Simulation summary

Formula & Space group & Case & experimental value & Theory & Remark & Result \\
\hline
tetragonal STO & I4/mcm, No. 140 & arsenic replacing oxygen (6-fold site), site fraction 1/24 & - & r²SCAN & - & ΔE_sub 9.05 eV \\
wadsleyite (Mg2SiO4) & Imma & Cr substituting for Si, 1 in 4 & - & r²SCAN & doubtful: two programs disagree under PBEsol & maximum local spin moment 1.853 Bohr magnetons \\
InGaSTe & R3m & - & - & HISS & - & calculated lowest direct band-gap energy E_dir 1.668 eV; hole eff. mass (directional harmonic avg.) 0.327 m0 \\
rhombohedral V₃Mn₄Si & R3̄m, No. 166 & - & - & PBEsol+DMFT & - & maximum long-time d-shell magnetic moment in the paramagnetic phase 0.304 Bohr magnetons; largest unscreened (instantaneous) d-shell local moment 1.897 Bohr magnetons \\
rhombohedral Mo₂CoNiSi₂ & R3m, No. 160 & antimony replacing silicon (4-fold site), site fraction 1/8 & - & GGA-PBEsol & - & ΔE_sub 0.98 eV \\
SrNi4P2 & P42/mnm & (001) surface, 8.7 Å film & - & r²SCAN & - & E_surf 1.41 J/m^2 \\
CdI2-type silicon disulfide & - & iron replacing silicon, site fraction 1/9 & - & r2SCAN+D3(BJ) & - & cell spin magnetic moment 2 Bohr magnetons; maximum local spin moment 1.998 Bohr magnetons \\
Pb6SSe4Te & P1 & neutral Pb interstitial, 36-atom cell & - & r²SCAN & - & largest host-atom relaxation distance 1.304 Å \\
CsVS2 & C2/c & (001) surface, 10.3 Å film & - & r²SCAN & - & average distance from each atom to its closest neighbor 2.562 Å; film thickness measured between the outermost atomic centers 9.533 Å; minimum distance between any two atoms 2.130 Å \\
tetragonal W₃Si₄ & I4/mmm, No. 139 & zinc replacing silicon (10-fold site), doped with 5% zinc & - & HSE & - & mean density of states in a window of roughly ±0.4 eV centred on EF 0.209 states/eV per atom \\
hexagonal thallium(I) bromide & P6₃/mmc, No. 194 & - & TlBr (Pm-3m): smallest direct gap 3.05 eV (optical) & HSE & - & calculated lowest direct band-gap energy E_dir 2.956 eV \\
rhombohedral Co₃Al₄ & R3̄m, No. 166 & (0001) facet, t_film = 12.8 Å & - & LDA & doubtful: it includes the strain energy of another functional's geometry & E_surf 2.02 J/m^2 \\